Compound; Symmetry; Case; Theory; Remark; Result; experimental value
hexagonal Ga2STe; P63mc, #186; under biaxial strain of +0.8% in the (0001) plane; PBEsol+D3(BJ); -; "strain energy 0.957 meV atom⁻¹; mean in-plane normal stress in the tension-positive convention 0.723 GPa"; -
orthorhombic tungsten disilicide; Fddd, #70; -; SevenNet-l3i5 (machine-learned potential); doubtful: it relaxed to a cell whose proportions differ from the given one's by over 8%; average volume per atom 14 Å3/atom; WSi2 (I4/mmm): volume = 13.48 Å³/atom (diffraction)
CsZnInCl6; P312; -; PET-OMAD-S (machine-learned potential); -; "elastic stiffness constant C44 6.65 GPa; Hill-averaged Poisson ratio 0.325; longitudinal sound velocity v_l (polycrystalline) 2.998 km/s; speed of sound (shear waves, polycrystal) 1.526 km/s; θ_D from elastic constants 162.2 K"; -
hexagonal CuSnZr; P63/mmc, #194; -; DFT (PBEsol); -; B_0 125 GPa; -
cubic hydrogen; Pa-3, #205; under 1 GPa; r²SCAN+D3(BJ); doubtful: two programs disagree under rVV10; average volume per atom 8 Å3/atom; -
tetragonal CdSTe4Zn4; I-4, #82; -; Stillinger-Weber (force field); -; average volume per atom 28 Å3/atom; -
RbPSe3; Immm; -; DFT (r2SCAN); -; formation energy from the elements -0.6 eV per atom; -
L12 FePd3; -; under biaxial strain of +4.5% in the (110) plane; OFR2; -; total magnetic moment per atom 1.1 μB/atom; unstrained FePd3 (Pm-3m): saturation moment per atom = 1.147 μB (experimental moment per unit cell)
YZrF6; Fm-3m; -; hybrid DFT (HSE06); -; average volume per atom 20 Å3/atom; -
monoclinic Se4Sn2Te2Ti; C2/m, #12; -; HISS; -; electronic density of states near the Fermi level (within about 0.2 eV) 0.246 states/eV per atom; -
orthorhombic Ca4NSbTe; Cmcm, #63; -; DFT (PBEsol); -; calculated minimum direct energy gap 0.946 eV; -
Ba2CaSnSe2S2; P2/m; -; hybrid DFT (HSE06); -; calculated band gap 2.2 eV; -
cubic AuGaSn; F-43m, #216; -; hybrid DFT (HSE06); doubtful: it includes the strain energy of another functional's geometry; formation energy from the elements -0.1 eV per atom; -
monoclinic CN2VW2; C2, #5; under 10 GPa; DFT (r2SCAN); without LO-TO splitting; highest phonon wavenumber at q = 0 (without LO–TO splitting) 752 cm^-1; -
cubic Ir3RuSr8; Pm-3m, #221; -; DFT (r2SCAN); doubtful: the cell and its end members may not have kept one structure; mixing enthalpy with respect to Fm-3m Sr2Ir and Fm-3m Sr2Ru -0.732 meV atom⁻¹; -
NaLiIn2O4; I-4; -; r²SCAN+D3(BJ); -; "hole conductivity effective mass (directional harmonic mean) 1.104 m0; maximum zone-centre phonon frequency ω_max of the modelled cell 620.0 cm^-1"; -
tetragonal V3W5; P4/mmm, #123; -; hybrid DFT (HSE06); -; wavenumber of the lowest-lying optical phonon at the Brillouin zone centre (negative if imaginary) 51.46 cm^-1; -
tetragonal GeHf3O8; I-42m, #121; -; DFT (PBEsol); -; average volume per atom 11 Å3/atom; -
rhombohedral In2N7Sc3Y2; R3m, #160; -4.5% biaxial strain parallel to (0001), zero out-of-plane strain; DFT (PBEsol); -; calculated minimum direct energy gap 0.827 eV; -
AuCu7; Fm-3m; -; DFT (r2SCAN); -; "ρ_calc 10.81 g cm⁻³; mean nearest-neighbour distance 2.593 Å; a-axis length 7.333 Å; mean distance d_avg of the 12 nearest atoms from the Au site 2.593 Å"; -
monoclinic Se4WZr; P2/m, #10; -; rVV10; without LO-TO splitting; highest phonon wavenumber at q = 0 (without LO–TO splitting) 258 cm^-1; -
cubic PtTi3; Pm-3n, #223; under biaxial strain of -1% in the (111) plane; DFT (r2SCAN); -; calculated band gap 0.0 eV; unstrained PtTi3 (Pm-3n): band gap = 0 eV (a metal, no gap)
orthorhombic Au3F2Se; Immm, #71; -; MS-PBEl; doubtful: it includes the strain energy of another functional's geometry; formation energy from the elements -0.2 eV per atom; -
cubic Co2GeSi3; Pn-3m, #224; -; DFT (LDA); -; B_0 192 GPa; -